formula; space group; case; experimental value; functional; remark; result
Al2NiRu; P4/mmm; +3.6% axial strain along [001] at fixed cross-section; -; LAK; -; "density of states at the Fermi level 0.358 states/eV per atom; Fermi velocity averaged over the Fermi surface 5.096 10⁵ m/s"
Hf3TiO8; I-42m; at 16 GPa; -; HSE; -; calculated direct gap Eg,dir 5.278 eV
TaSn2LaO6; C2/m; -; -; GGA-PBEsol; -; "density ρ 7.077 g/cm^3; mean distance to the closest neighbouring atom 2.080 angstrom; unit-cell parameter a 9.854 angstrom; b 5.692 angstrom; unit-cell parameter c 6.527 angstrom; β angle of the conventional unit cell 123.1 degrees"
δ1-MoN; -; -; -; PET-MAD-S 1.6 (machine-learned potential); -; lowest optical phonon frequency at Γ (imaginary shown as negative) 297.5 cm⁻¹
Al4Cu2NiPt; Pmmm; -; -; DFT-LDA; doubtful: it includes the strain energy of another functional's geometry; ΔHf -0.51 eV per atom
BC2As; Pmm2; -; -; GGA-PBEsol; -; electronic density of states near the Fermi level (within about 0.2 eV) 0.019 states/eV per atom
TiZr2Nb2N5; R-3m; -; -; GGA-PBEsol; -; ΔHf -1.65 eV per atom
NaAgS; Cmcm; -; -; AM05; -; ΔHf -0.56 eV per atom
hcp Mg; P63/mmc; at 1 GPa; -; r²SCAN; -; product of resistivity and electron mean free path along the c direction 9.561 10⁻¹⁶ Ω m²
InS; C2/m; constrained to the InSe lattice; unstrained InS (orthorhombic, Pnnm): band gap 2.11 eV (single crystal, 10 K, optical absorption); PBE+D3(BJ); -; calculated energy band gap 0.98 eV
NbHf2C2N; I4mm; constrained to the Hf2ZrC2N lattice; -; GGA-PBE; -; product of resistivity and electron mean free path along the c direction 18.33 10⁻¹⁶ Ω m²
Fe2PtNi; Pmmm; -0.8% biaxial strain in the (010) plane; -; WC; -; magnetic moment per atom 1.57 μ_B/atom
Co3Ti3Ge2Si; P-62m; ε_biax = +1% in the (0001) plane, all other strains zero; -; GGA-PBE; -; "mean distance to the closest neighbouring atom 2.465 angstrom; shortest Ti–X distance (X in the first shell) 2.622 angstrom; longest Ti–X distance (X = first-shell neighbor) 3.226 angstrom"
Bi3SbS3Te3; -; sheet, under an in-plane biaxial strain of +2%; -; PBE+D3; doubtful; hole conductivity effective mass (directional harmonic mean) 1.157 m₀
SnCsClI2; Pmmm; -; -; GGA-PBEsol; -; calculated direct gap Eg,dir 1.595 eV
CuLaOTe; P4/nmm; -; band gap 2.31 eV (P4/nmm, 298 K, bulk); HSE; -; calculated energy band gap 2.35 eV
trigonal Se; P3221; at 1.5 GPa; -; SCAN; doubtful: it includes the strain energy of another functional's geometry; enthalpy relative to the P3121 phase -0.130 meV per atom
hexagonal CdS; -; -; volume 25.12 Å³/atom (diffraction); GGA-PBE; -; mean atomic volume 26.1 Å^3/atom
NiRuFe2; P2/m; constrained to the Fe2CoNi lattice; -; DFT-LDA; -; magnetic moment per atom 0.31 μ_B/atom
BiScO3; Pnma; +3% uniaxial strain along [100]; unstrained BiScO3 (C2): volume 13.73 Å³/atom (diffraction); SevenNet-l3i5 (machine-learned potential); -; mean atomic volume 13.5 Å^3/atom
rock-salt TbN; -; uniaxial strain ε = +0.8% along [111]; unstrained TbN (Fm-3m): volume 15.01 Å³/atom (diffraction); GGA-PBE; -; mean atomic volume 14.9 Å^3/atom
antiperovskite InY3C; -; +1.2% isotropic strain within the (110) plane; -; PET-OMat-S (machine-learned potential); -; mean atomic volume 24.3 Å^3/atom
V3Nb2HfN6; P3m1; uniaxial strain ε = +2% along [11-20]; -; GGA-PBE; -; "electronic density of states near the Fermi level (within about 0.4 eV) 0.411 states/eV per atom; elastic strain energy 5.332 meV per atom; uniaxial normal stress (compression negative) 8.915 GPa"
Ti2Se3Te; P3m1; +1% biaxial strain in the (0001) plane; -; DFT-LDA; -; mean atomic volume 22.3 Å^3/atom